Computed values

diamond cubic Si, neutral interstitial F atom, simulation box of 32 atoms; DFT-PBE; maximum atomic displacement in the host lattice 0.596 Å
FeNi (11-20) (#166), 8.7 Å thick; DFT-PBEsol; nearest-neighbor distance averaged over all atoms 2.404 Å; slab thickness between the outermost nuclei 7.351 Å; shortest interatomic contact 2.369 Å
TaWMoP3 (P3m1); PET-OMat-S (machine-learned potential); average volume per atom 15.0 Å³/atom
AlScSb2 (11-20) (#160), 6.7 Å thick; DFT-PBE (remark: doubtful: the cell's symmetry or starting geometry may have kept it from a lower structure); surface energy 0.57 J/m^2
Mg2CdZn3O6 (R3); DFT-PBEsol; average electron effective mass 0.20 m_e
NbSiAs (P4/nmm), (100) surface, 10.4 Å film; DFT-r2SCAN; surface energy 1.97 J/m^2
Mn3Pd3SiGe2 (P-62m); DFT-PBE; computed energy band gap 0.00 eV
TaSiC2 (#160); PET-OMat-S (machine-learned potential); Voigt–Reuss–Hill shear modulus 88.46 GPa; Hill-averaged Young's modulus 230.2 GPa; elastic constant C11 353.5 GPa; elastic constant C12 111.8 GPa; elastic constant C13 101.2 GPa; elastic constant C33 400.9 GPa
Hf2LaNaO6 (#121); DFT-r2SCAN; formation enthalpy -3.61 eV/atom
Si4GeC3 (#215), As substitutional on Ge, 1 out of 4; DFT-r2SCAN; average DOS within approximately ±0.4 eV of the Fermi level 0.042 states/eV per atom
TaS2 (R-3m), sheet, 3 layers; DFT (LDA); cleavage energy Ecl 0.35 J/m^2
α-Ta; DFT (LDA); average DOS within approximately ±0.2 eV of the Fermi level 1.371 states/eV per atom; mean Fermi speed 5.903 10⁵ m/s
AuPtBa2As2 (11-20) (#187), 6.7 Å thick; DFT-PBE; average DOS within approximately ±0.2 eV of the Fermi level 0.769 states/eV per atom
PbF4 (I4/mmm), sheet, 1 layer; DFT (LDA); cleavage energy Ecl 0.49 J/m^2
MoRe2O9 (#65); DFT-PBE (remark: doubtful); average DOS within approximately ±0.4 eV of the Fermi level 0.308 states/eV per atom
CdI2-type FeBr2 (#164); rev-vdW-DF2; average volume per atom 24.2 Å³/atom; vs experiment: volume = 25.63 Å³/atom (293 K, diffraction)
WMoS2Se2 (P-6m2), neutral Mo vacancy, 24-atom cell; DFT-PBE; computed largest energy gap near the Fermi level 0.215 eV; computed occupied-unoccupied gap 0.000 eV; vs experiment: WMoS2Se2 (alloy, P63/mmc): optical gap = 1.74 eV (nanostructure, UV-Vis absorbance)
Ti4Ta2MoWSi8 (Amm2); DFT (LDA); average DOS within approximately ±0.4 eV of the Fermi level 0.505 states/eV per atom
Sn2TiHfS8 (#12); DFT-r2SCAN; average electron effective mass 0.26 m_e
InGa3Se4 (Cm); HSE06@PBE; computed energy band gap 1.41 eV
PdPtSi2 (#9), Ga substitutional on Si (site 2 of 4), 12.5% Ga doping; DFT-PBEsol; average DOS within approximately ±0.4 eV of the Fermi level 0.251 states/eV per atom
GeSe2 (I-42d), (110) surface, 12.8 Å film; DFT-PBE; surface energy 0.40 J/m^2
SnSi2C3 (#44); rev-vdW-DF2; formation enthalpy 0.57 eV/atom
L-SbOF, neutral O vacancy, simulation box of 24 atoms; HSE06@PBE; computed largest energy gap near the Fermi level 2.248 eV; computed occupied-unoccupied gap 2.248 eV
IrNa2O3 (#12); MACE-MPA-0 (machine-learned potential); formation enthalpy -1.34 eV/atom
GeO2 (1 1 0) (#20), 13.2 Å thick; DFT-PBEsol; VBM depth below vacuum 7.01 eV
Re3Se4Cl (#2); PBE+D3(BJ); unit cell dimension a 6.575 Å; b-axis lattice constant 6.620 Å; c-axis lattice parameter 8.783 Å; density 8.658 g/cm³; nearest-neighbor distance averaged over all atoms 2.483 Å; mean spacing of neighbouring layers 8.036 Å
h-RuZrP (10-10), 5.6 Å thick; DFT-r2SCAN; average DOS within approximately ±0.2 eV of the Fermi level 0.729 states/eV per atom
Ag, (001) film, about 10 Å thick; RPBE; computed energy band gap 0.00 eV
Ga3InSeS3 (#156), neutral Se vacancy, 32-atom cell, μi = μi(pure element); r2SCAN+D3(BJ)-ATM; ΔEf 3.03 eV
Cd2SeTe (#156); DFT-PBEsol; unit cell dimension a 4.447 Å; c-axis lattice parameter 7.280 Å; density 5.745 g/cm³; nearest-neighbor distance averaged over all atoms 2.683 Å; shortest interatomic contact 2.637 Å
Cd2SSe (R3m), P substituting for S, 1 in 7; SevenNet-0 (machine-learned potential); energy of substitution 1.54 eV